| crystal | symmetry | case | functional | remark | theoretical energy band gap [eV] | measured |
|---|---|---|---|---|---|---|
| GeCl3 | R-3 | - | HSE06+D3 | - | 4.88 | - |
| HgTl$_{2}$PbBr$_{4}$ | C2/m | - | MVS | - | 1.68 | - |
| TiCo$_{4}$Al$_{5}$ | P4/mmm | - | r2SCAN | - | 0.00 | - |
| SrGeP$_{2}$O$_{8}$ | C2/m | -1.2% biaxial strain in the (001) plane | DD-r²SCANH | - | 8.71 | - |
| ordered Sb$_{2}$S$_{0.5}$Se$_{2.5}$ | C2/m | - | HSE12s | - | 0.00 | - |
| YInSe$_{3}$ | R3m | - | r²SCAN+rVV10 | - | 1.06 | - |
| ordered GeSe$_{0.5}$Te$_{0.5}$ | - | 2D slab, +3% uniaxial strain along a shortest lattice vector, other dimensions held | evGW0@r²SCAN | - | 1.22 | - |
| ordered Cd$_{0.5}$Zn$_{0.5}$Se | P3m1 | on the lattice of CdZnS2 | r2SCAN | - | 1.57 | unstrained Cd0.5Zn0.5Se (alloy, F-43m): band gap = 2.1 eV (experimental value quoted from Adachi's 2009 compilation) |
| Sc4PtCo2Ga | R-3m | - | HSE06 | - | 0.00 | - |
| Co$_{7}$Ni$_{5}$ | Pmm2 | +1% uniaxial strain along [001] | HSE06 | doubtful: the cell isn't fully relaxed | 0.00 | - |
| GeSi5 | P2/c | - | TPSSh | - | 1.05 | - |
| Sc$_{2}$Zr$_{3}$Co$_{2}$ | C2/m | at 3 GPa | HSE06 | - | 0.00 | - |